Simulation summary

crystal, space group, system, method, remark, result
K2NaPrAs2, "P-4m2, no. 115", -, DFT (r2SCAN), -, cell volume per atom 32 Å³/atom
WOs4, "Cmcm, no. 63", -, DFT (r2SCAN), -, calculated density 21.81 g/cc; cohesive energy 8.09 eV/atom; N(EF) 0.64 per eV per atom
U3ZrN4Se2, "P-3m1, no. 164", -, DFT (r2SCAN), -, calculated band gap Eg 0.0 eV
Mo3S4, P63/m, -, "a Pourbaix diagram (r2SCAN, with tabulated energies of ions and oxides)", -, "fraction of atoms, not counting oxygen and hydrogen, that pass into solution or the gas phase at pH 0 and a potential of 0 V 14 %; volume of oxygen-bearing solid decomposition products relative to the original volume at 0 V and pH 0 0.0; Pourbaix decomposition energy at pH 0 and 0 V 0.33 eV/atom"
YCo3B2, P6/mmm, "double counting: fixed, kelvin: 600", PBEsol+DMFT at 600 K with a fixed double counting, -, "spectral weight on magnetic ions normalised to the total at the poorer edge of the DMFT energy gap, assigned 0 if there is no gap or a broad band sets it 0.0 %"
Cs2Hg5Cl12, "C2/m, no. 12", -, r2SCAN+rVV10, -, calculated density 5.09 g/cc; energy above the convex hull of competing phases 9 meV per atom; cohesive energy 2.29 eV/atom
BeB2C2, "Pmmn, no. 59", compare: mixture, PBE against the same mixture, -, formation energy from competing phases (GGA-PBE) 23 meV per atom
LiBi2SbO6, "R3, no. 146", -, r2SCANh, -, cell volume per atom 13 Å³/atom
titanium tribromide, "Cmcm, no. 63", -, r2SCAN+U+rVV10, the magnetic order is undecided, max. atomic moment 0.90 μ_B; volume magnetization μ0M 0.10 T; min(E_non-FM) − EFM 0.0 meV per magnetic atom
Pt2COCl4, "P-1, no. 2", anion: Cl, r2SCAN+D4, -, hydrolysis energy (forming HCl) -0.26 eV per H₂O
Na2LiAlH6, Fm-3m, -, hybrid DFT (HSE06), -, calculated band gap Eg 3.8 eV
Li5Al3V2O10, C2/m, -, constrained RPA (on PBEsol's bands without spin), -, "on-site Coulomb repulsion U in the frontier d bands from constrained RPA 4.3 eV; Hund's exchange JH of the frontier d bands from constrained RPA 0.44 eV; U/W (cRPA, frontier d bands) 3.95; interionic electron-transfer cost normalised to the hopping-induced spread of the orbitals 2.34"
Sb4H3Cl9, "Pm, no. 6", -, r2SCAN+D4, -, E_f -0.7 eV/atom
BeScBO4, "I-4, no. 82", -, "the learned potential PET-MAD, at its own relaxed structure and not DFT's", -, "equilibrium volume predicted by a machine-learned interatomic potential 9.35 Å³/atom; E_f (MLIP energies, MLIP-relaxed geometries) -3.069 eV/atom; energy relative to competing phases from a machine-learning potential at its own optimized geometries 131 meV per atom"
Cs3SbS3, "P213, no. 198", -, HSEsol, -, cell volume per atom 38 Å³/atom
CsCl-type lanthanum bismuthide, -, -, DFT (PBE), -, cell volume per atom 33 Å³/atom